{"formula": "magnesium tin nitride (MgSnN2)", "sg": "Pna2_1", "xc": "DFT-r2SCAN", "theoretical VBM–CBM gap [eV]": 1.59, "expt.": "MgSnN2 (alloy, Fm-3m): band gap 2.3 eV"}
{"formula": "YHf4Co5", "sg": "P4/mmm", "case": "(101)-oriented surface, slab thickness = 9.2 Å", "xc": "DFT-HSE06", "theoretical VBM–CBM gap [eV]": 0.00}
{"formula": "antifluorite Li2S", "sg": "Fm-3m", "case": "(110) surface, 16.0 Å film", "xc": "DFT-r2SCAN", "theoretical VBM–CBM gap [eV]": 4.00}
{"formula": "strontium zinc oxide (SrZnO2)", "sg": "Pnma", "case": "(010)-oriented surface, slab thickness = 6.6 Å", "xc": "r2SCAN+D4", "theoretical VBM–CBM gap [eV]": 2.09, "expt.": "SrZnO2 (Pnma): band gap 3.95 eV (nanostructure, optical absorption edge)"}
{"formula": "USb", "sg": "Pm-3m", "case": "(110) surface, 10.4 Å film", "xc": "rVV10", "theoretical VBM–CBM gap [eV]": 0.00, "expt.": "bulk USb (NaCl type, Fm-3m): band gap 0 eV (metallic, no gap)"}
{"formula": "CaNbB4", "sg": "P6/mmm", "xc": "HSE12s", "theoretical VBM–CBM gap [eV]": 0.00}
{"formula": "Pd2TeSe6", "sg": "P-31m", "case": "(11-20)-oriented surface, slab thickness = 13.4 Å", "xc": "DFT-HSE06", "theoretical VBM–CBM gap [eV]": 0.59}
{"formula": "Ru3Co", "sg": "P6_3/mmc", "case": "(0001)-oriented surface, slab thickness = 8.3 Å", "xc": "DFT-PBEsol", "theoretical VBM–CBM gap [eV]": 0.00}
{"formula": "Bi3AsSe3", "sg": "P21/m", "xc": "DFT-HSE06", "theoretical VBM–CBM gap [eV]": 0.90}
{"formula": "SrIn2SnO6", "case": "(11-20) slab, ca. 11 Å thick, in the ordered crystal's own setting, outermost O sites occupied by Se", "xc": "HSEsol", "theoretical VBM–CBM gap [eV]": 2.54}
{"formula": "MoRh2Co", "sg": "I4/mmm", "xc": "HISS", "theoretical VBM–CBM gap [eV]": 0.00}
{"formula": "Cu4Hg2SnGeS8", "sg": "Amm2", "xc": "DFT-r2SCAN", "remark": "doubtful: the gap is so narrow that the bands may be crossed or inverted", "theoretical VBM–CBM gap [eV]": 0.14}